1. Th2SbN2 in No. 139, In_Sb, -2% (001) epitaxial strain, dopant fraction 1/5: r2SCAN+SOC density of states N(E) averaged over approximately E_F ± 0.4 eV 0.286 states/eV per atom
2. ZrSeTe in No. 187, Sb_Te, 25% Sb doping: rev-vdW-DF2 density of states N(E) averaged over approximately E_F ± 0.4 eV 0.596 states/eV per atom
3. NiPtCo2Fe2 in No. 38: MACE-MPA-0 (machine-learned potential) V/N 12.3 Å^3/atom
4. Si3C2Ge in No. 44: PET-OMAD-S (machine-learned potential) wavenumber of the lowest-lying optical phonon at the Brillouin zone centre (negative if imaginary) 184.2 cm-1
5. antimony selenobromide in No. 62, neutral Vac_Sb, 24-atom simulation cell: PBE+D3(BJ) (remark: doubtful) net spin magnetisation per cell 0.332 μ_B, maximum spin magnetic moment on a single atom 0.098 μ_B
6. fcc strontium, La_Sr, 12.5% La doping: DFT-PBE a-axis lattice constant 5.930 angstrom, average distance from the impurity site to the 12 nearest atoms 4.193 angstrom, volumetric strain based on volume per atom -4.193 %
7. H2Zn4AsPO10 in P1: revTPSS calculated band gap E_g 2.98 eV
8. L21 SnMnNi2(110) surface, 8.4 Å thick: DFT-PBE E_vac − E_F 4.21 eV
9. ZnMgO2(11-20) surface in No. 156, 8.2 Å thick: DFT-PBEsol ⟨d_NN⟩ 1.924 angstrom, height difference between the highest and lowest nuclei in the film 6.579 angstrom, smallest interatomic separation 1.868 angstrom
10. Mo2W3(010) surface in No. 69, 9.0 Å thick: DFT-PBEsol (remark: doubtful: it includes the strain energy of another functional's geometry) E_surf 3.55 J/m²
11. CoVSi(100) surface in No. 62, 11.8 Å thick: RPBE calculated band gap E_g 0.00 eV
12. Al6CuPt2 in No. 164, neutral Cu_i, 36-atom supercell, elemental reference states: DFT-PBEsol defect formation energy -0.36 eV
13. AlGa4InSb6 in No. 156, neutral Vac_Ga (site 1 of 4), 36-atom simulation cell: DFT (r2SCAN) (remark: doubtful: the moment doesn't fit the electron count, so bands are partly filled on this k-mesh) net spin magnetisation per cell 0.792 μ_B, maximum spin magnetic moment on a single atom 0.098 μ_B
14. orthorhombic cadmium stannate: optB88-vdW V/N 13.3 Å^3/atom [experimental value: volume = 12.51 Å³/atom (diffraction)]
15. Al4Bi2O9 in No. 55, neutral Vac_O (site 2 of 4), 30-atom simulation cell: hybrid DFT (HSE06) calculated max. energy gap near E_F 2.041 eV, calculated HOMO-LUMO energy gap ΔE_HL 1.764 eV
16. Cr2NaK3O8 in No. 164, neutral Vac_Cr, 28-atom supercell, elemental reference states: DFT (r2SCAN) (remark: doubtful: it includes the strain energy of another functional's geometry) defect formation energy 14.17 eV
17. Cd3SeTe2 in Imm2: DFT (r2SCAN) a-axis lattice constant 4.544 angstrom, lattice constant b 13.62 angstrom, lattice parameter c 6.400 angstrom, mass per unit volume 5.627 g cm⁻³, ⟨d_NN⟩ 2.722 angstrom, smallest interatomic separation 2.663 angstrom
18. Mo2Sn2S7Se in No. 156, Re_Mo (site 1 of 2), 16.7% Re doping: PBE+D3(BJ) a-axis lattice constant 3.375 angstrom, lattice parameter c 24.05 angstrom, average distance from the impurity site to the 6 nearest atoms 2.421 angstrom, volumetric strain based on volume per atom 0.086 %
19. SnGe3Si2N8 in No. 6, neutral Vac_N (site 4 of 8), 28-atom simulation cell: DFT-PBE (remark: doubtful) net spin magnetisation per cell 0.493 μ_B, maximum spin magnetic moment on a single atom 0.139 μ_B
20. SbBN2 in No. 164, C_N (next to 3 B), 1 of 16 replaced: rev-vdW-DF2 net spin magnetisation per cell 1 μ_B, maximum spin magnetic moment on a single atom 0.274 μ_B
21. aluminum arsenide, slab cut parallel to the (10-10) plane, thickness ≈ 14 Å, Sb substituted for the outermost As: DFT-PBEsol ⟨d_NN⟩ 2.471 angstrom, z_max − z_min of the atomic positions 12.73 angstrom, substituent–host nearest-neighbor distance in the film 2.564 angstrom
22. W2TiCN2(11-20) surface in No. 187, 5.7 Å thick: PET-MAD-S 1.6 (machine-learned potential) E_surf 3.33 J/m²
23. MoWSe4, nanosheet: DFT-PBEsol ⟨d_NN⟩ 2.529 angstrom, z_max − z_min of the atomic positions 3.742 angstrom, a-axis lattice constant 3.244 angstrom, lattice constant b 5.885 angstrom, mean separation ⟨d⟩ between selenium and its 3 closest neighbors 2.554 angstrom
24. Sn2GeSi in R-3m: PET-OMAD-S (machine-learned potential) polycrystalline shear modulus in the Voigt-Reuss-Hill approximation 21.97 GPa, isotropic Young's modulus in the Voigt–Reuss–Hill (VRH) scheme 57.81 GPa, C11 83.62 GPa, C12 36.17 GPa, C13 33.14 GPa, C33 99.84 GPa
25. Nb2PdS6 in No. 12, nanosheet, layer number N = 1: DFT (r2SCAN) calculated band gap E_g 0.00 eV
26. Ta2LiNaO6 in No. 146: hybrid DFT (HSE06) calculated band gap E_g 6.19 eV
27. AlBNP in No. 156, neutral Vac_B, 36-atom supercell, elemental reference states: PBE+D3 (remark: doubtful: it includes the strain energy of another functional's geometry) defect formation energy 3.20 eV
28. MgPbO2(100) surface in No. 129, 9.6 Å thick: PBE+D3 E_surf 0.93 J/m²
29. Sc4AlN5 in Immm, (010) surface, 4.4 Å film: HSEsol electron affinity χ 2.28 eV
30. AlCoFe2(110) surface in No. 123, 7.7 Å thick: DFT-PBEsol density of states N(E) averaged over approximately E_F ± 0.2 eV 1.045 states/eV per atom, spin polarization near the Fermi level -58.42 %, maximum spin magnetic moment on a single atom 2.411 μ_B
31. LiPd3 in No. 221, Pb_Li, 1 of 8 replaced: DFT-PBE substitutional energy 0.40 eV
32. PbPTe3 in R-3: DFT (LDA) hole effective mass (harmonic mean over directions) 0.372 m₀